Crystal	Symmetry	Case	Functional	Remark	Result	experiment
β-gallium(II) sulfide	-	(0001) biaxial strain, ε = -0.8%	PBE+D3(BJ)	-	lattice strain perpendicular to the (0001) planes 0.404 %	-
Ca1 P4 Pd4 Zr1	C2/m, no. 12	(100) biaxial strain, ε = -0.5%	PW91	-	D(E) averaged from about 0.2 eV below to about 0.2 eV above EF 0.344 states/eV per atom	-
Ge1 Hf3 O8	Cmcm, no. 63	-	DFT (PBE)	-	volumetric mass density 8.514 g/cc; mean NN distance 1.995 Å; unit-cell parameter a 6.327 Å; length of lattice vector b 13.44 Å; cell length c 6.752 Å	-
Cd2 Hg1 Se1 Te2	Imm2, no. 44	-	Stillinger-Weber (force field)	-	average volume per atom 31.8 Å3/atom	-
Co1 Mn2 Sn1	F4̄3m, no. 216	-	DFT (LDA)	-	D(E) averaged from about 0.2 eV below to about 0.2 eV above EF 1.526 states/eV per atom; average electron speed at the Fermi level 1.865 10⁵ m/s; spin polarisation near the Fermi level -52.28 %; largest on-site spin moment 2.979 Bohr magnetons	-
La3YO6	Pm	-0.5% biaxial strain in the (001) plane	SCAN	doubtful	direction-averaged hole mass mh (harmonic mean) 1.760 mₑ	-
Ge1 Nb3 Sn1 V3	Pmm2, no. 25	-	PET-OMat-S (machine-learned potential)	-	G_VRH 50.15 GPa; isotropic Young's modulus in the Voigt–Reuss–Hill (VRH) scheme 135.1 GPa	-
I1 P1 Pt8	P4̄, no. 81	-	DFT (r2SCAN)	doubtful: it includes the strain energy of another functional's geometry	formation energy per atom 0.09 eV/atom	-
cobalt blue (CoAl₂O₄)	-	uniaxial strain ε = -3.6% along [110]	DFT (r2SCAN)	-	calculated energy gap 2.07 eV	CoAl2O4 (Fd-3m): band gap = 3.9 eV (powder, nanostructure, diffuse reflectance)
B2 FeCo	Pm-3m	-	DFT (r2SCAN)	-	net magnetization 2.39 μB/atom	saturation moment per atom = 2.42 μB (magnetization)
Pt1 S2 Se2 Sn1	Pm, no. 6	pressurized to 4 GPa	PBE+D3(BJ)	-	average volume per atom 19.6 Å3/atom	-
Ba3Hf2SnO9	P-3m1	-	MACE-MPA-0 (machine-learned potential)	-	G_VRH 91.27 GPa; isotropic Young's modulus in the Voigt–Reuss–Hill (VRH) scheme 227.5 GPa; elastic modulus C11 270.8 GPa; elastic modulus C12 88.43 GPa; elastic modulus C13 89.74 GPa; elastic modulus C33 268.5 GPa	-
tellurium-I	-	(101̄0) biaxial strain, ε = +1.5%	DFT (PBE)	-	lowest zone-center optical phonon frequency (negative if imaginary) 77.71 cm-1	-
Cr1 W4	R3̄m, no. 166	-3% biaxial strain parallel to (112̄0), zero out-of-plane strain	AM05	-	D(E) averaged from about 0.2 eV below to about 0.2 eV above EF 0.538 states/eV per atom	-
hexagonal lanthana	-	-4.5% biaxial strain parallel to (112̄0), zero out-of-plane strain	DFT (PBEsol)	without LO-TO splitting	highest optical phonon frequency at Γ 476 cm-1	unstrained La2O3 (P-3m1): highest zone-centre phonon = 408 cm⁻¹ (single crystal, Raman spectroscopy)
Br1 I1 Pb1	-	atomically thin sheet	DFT (PBEsol)	doubtful	EA 3.89 eV	-
Al3 As2 In1 N2	P3m1, no. 156	P3m1-ordered, unlike-pair fraction 33%	DFT (PBE)	-	average volume per atom 17.9 Å3/atom	-
N3 Ta5 W1	Cm, no. 8	-	DFT (r2SCAN)	-	volumetric mass density 15.86 g/cc; mean NN distance 2.126 Å; unit-cell parameter a 5.265 Å; length of lattice vector b 9.108 Å; cell length c 4.936 Å; lattice angle β of the conventional cell 90.33 °	-
Cd2SeTe	R3m	+3% biaxial strain in the (0001) plane	HSEsol	-	calculated min. direct gap 1.015 eV	-
Au	Fm-3m	-	DFT (PBE)	-	D(E) averaged from about 0.2 eV below to about 0.2 eV above EF 0.281 states/eV per atom; average electron speed at the Fermi level 13.49 10⁵ m/s; G_VRH 20.60 GPa; isotropic Young's modulus in the Voigt–Reuss–Hill (VRH) scheme 59.02 GPa; elastic modulus C11 162.2 GPa; elastic modulus C12 137.9 GPa	shear modulus = 28 GPa (fcc, polycrystal), Young's modulus = 82.7 GPa (wrought), C11 = 192.44 GPa (single crystal, 296.5 K), C12 = 157 GPa (single crystal, 298 K, adiabatic)
La1 Na1 O6 Zr2	Amm2, no. 38	-	r²SCAN+D3(BJ)-ATM	-	average volume per atom 14.0 Å3/atom	-
Ge3 Si1 Ti2	Cm, no. 8	-	DFT (r2SCAN)	-	⟨d⟩ from the Ti site to its 4 NNs 2.614 Å	-
Hg1 S2 Zn1	P2, no. 3	uniaxial strain ε = -2.4% along [001]	DFT (PBE)	doubtful	direction-averaged hole mass mh (harmonic mean) 0.805 mₑ	-
B1 Co1 Mo1	Pnma, no. 62	(010) biaxial strain, ε = -1%	LAK	-	D(E) averaged from about 0.4 eV below to about 0.4 eV above EF 0.457 states/eV per atom	-
As1 Cd1	Pbca, no. 61	+1.6% biaxial strain parallel to (001), zero out-of-plane strain	HSE06@PBE	doubtful: the step to a band edge, which was taken from another method's bands, may not hold here	calculated energy gap 0.50 eV	-
Hf1 O6 Sr2 Zr1	P4/mmm, no. 123	constrained to the Sr₂HfTiO₆ lattice	DFT (PBEsol)	-	mean NN distance 2.162 Å; ⟨d⟩ from the Zr site to its 6 NNs 2.005 Å	-
Mg1 O2 Zn1	P3m1, no. 156	uniaxial strain ε = -1% along [11̄00]	DFT (PBE)	-	lowest zone-center optical phonon frequency (negative if imaginary) 128.5 cm-1; ε∞ (isotropic average) 3.764	-
C4 Nb1 Ta2 V1	Pmm2, no. 25	ε = -2.25% along [100], all other strain components zero	DFT (LDA)	-	calculated energy gap 0.00 eV	-
CdHg4SSe4	Imm2	-	mBJ	-	electron effective mass m* 0.05 mₑ	-
Sc3InN4	C2/m	-2% biaxial strain in the (001) plane	DFT (PBE)	-	average volume per atom 11.6 Å3/atom	-
Hg2 Pb2 S3 Se1	P3m1, no. 156	pressurized to 1.5 GPa	DFT (PBEsol)	-	average volume per atom 29.5 Å3/atom	-
P3 Sc2 Tl1	P6̄m2, no. 187	-	optB88-vdW	-	average volume per atom 21.1 Å3/atom	-